Simulation summary

- trigonal GaB₅N₅P [P3m1], +2.4% (0001) biaxial strain: GFN1-xTB (tight binding) (remark: doubtful: it relaxed to a cell whose proportions differ from the given one's by over 8%) mean atomic volume 7.9 Å^3/atom
- monoclinic TaW₂Mo₂ [C2/m], -0.8% (001) biaxial strain: EAM (force field) mean atomic volume 16.0 Å^3/atom
- ScYO3 [R-3c]: PBE mean atomic volume 14.3 Å^3/atom
- Zr2CSn MAX phase [P63/mmc], -1.5% biaxial strain in the (0001) plane: r2SCAN mean atomic volume 17.8 Å^3/atom
- tetragonal TiNbO₄ [I4̄m2], [100] axis strained uniaxially by +0.75%: MACE-MPA-0 (machine-learned potential) mean atomic volume 12.5 Å^3/atom
- orthorhombic NbMnB₄ [Pmmm], [010] axis strained uniaxially by +1.5%: MACE-MPA-0 (machine-learned potential) mean atomic volume 8.8 Å^3/atom
- Cd2ZnS2Se [P3m1]: PBE mean atomic volume 25.3 Å^3/atom
- monoclinic Ag [C2/m], -1.2% (001) biaxial strain: LDA mean atomic volume 16.2 Å^3/atom [lab value: unstrained Ag (Fm-3m): volume 17.06 Å³/atom (diffraction)]
- SnGeSi6 [P3m1]: PET-MAD-S 1.6 (machine-learned potential) mean atomic volume 22.1 Å^3/atom
- ε-FeSi [P213], at 2 GPa: PBE mean atomic volume 11.0 Å^3/atom
- orthorhombic Zn₃Pt₃Si₂ [Pmmm], at a pressure of 8 GPa: PBE mean atomic volume 13.9 Å^3/atom
- rock-salt EuS [Fm-3m], -0.8% uniaxial strain along [111]: PBE mean atomic volume 24.7 Å^3/atom [lab value: unstrained EuS (Fm-3m): volume 26.58 Å³/atom (diffraction)]
- TiSnSe4 [Cmmm]: LDA mean atomic volume 24.3 Å^3/atom
- monoclinic TaW₂Mo [C2/m], C2/m atomic arrangement with 44% mixed pairs: r2SCAN mean atomic volume 16.3 Å^3/atom
- tetragonal EuMnCoAs₂ [I4̄m2]: SevenNet-0 (machine-learned potential) mean atomic volume 17.8 Å^3/atom
- SnGe [P3m1]: PBEsol mean atomic volume 28.6 Å^3/atom
- orthorhombic Sn₂GeSiO₈ [Cmm2]: LDA mean atomic volume 10.1 Å^3/atom
- Ga2AlAs2Sb [P3m1], +0.5% uniaxial strain along [11-20]: PBEsol mean atomic volume 24.7 Å^3/atom
- VPtS2Se2 [P-3m1], +1.6% biaxial strain in the (0001) plane: PBE+D3(BJ) mean atomic volume 18.9 Å^3/atom
- tetragonal SrSc₂TiO₆ [P4/mmm]: MACE-MPA-0 (machine-learned potential) mean atomic volume 12.9 Å^3/atom
- L12 YPt3 [Pm-3m]: PBE mean atomic volume 17.5 Å^3/atom [lab value: volume 16.84 Å³/atom (diffraction)]
- β-LiAl [Fd-3m]: revPBE mean atomic volume 16.4 Å^3/atom
- trigonal Mo₄S₄SeTe₃ [P3m1], -0.5% (0001) biaxial strain: rev-vdW-DF2 mean atomic volume 20.6 Å^3/atom
- β-GaSe [P6₃/mmc], at a pressure of 0.5 GPa: PBE+D3(BJ) mean atomic volume 24.1 Å^3/atom [lab value: GaSe (P63/mmc) at ambient pressure: volume 24.24 Å³/atom (diffraction)]